Computed values

## CdZn4S5 (R3m), +1.2% biaxial strain in the (10-10) plane
DFT (PBE) results
computed smallest direct gap: 1.587 eV
experiment: CdZn4S5 (alloy, F-43m): band gap 3.25 eV (film, 190 nm, optical absorption)

## trigonal SeTeZn₂ (P3m1)
hybrid DFT (HSE06) results
computed smallest direct gap: 1.283 eV
experiment: ZnSe0.5Te0.5 (alloy, F-43m): band gap 2.12 eV

## orthorhombic BC₂N (Pmm2), uniaxial strain ∥ [010]: +1.5%
GW (G0W0@PBE) results
computed smallest direct gap: 3.043 eV

## triclinic O₈P₄Zr₇ (P1̄), uniaxial strain ∥ [010]: +1.5%
HSE06@PBE results
computed smallest direct gap: 1.663 eV

## monoclinic indium gallium nitride (InGa₂N₃) (Cm), [010] axis strained by -3%, remaining dimensions unchanged
HSE06@PBE results
computed smallest direct gap: 1.775 eV

## rhombohedral STe₄Zn₅ (R3m)
DFT-LDA results
computed smallest direct gap: 0.535 eV

## monoclinic tantalum vanadium oxide (Ta₃VO₁₀) (Pm), ε_biax = +3.6% in the (001) plane
AM05 results
computed smallest direct gap: 1.460 eV

## trigonal BGaNP (P3m1)
GW (G0W0@PBE) results
computed smallest direct gap: 1.412 eV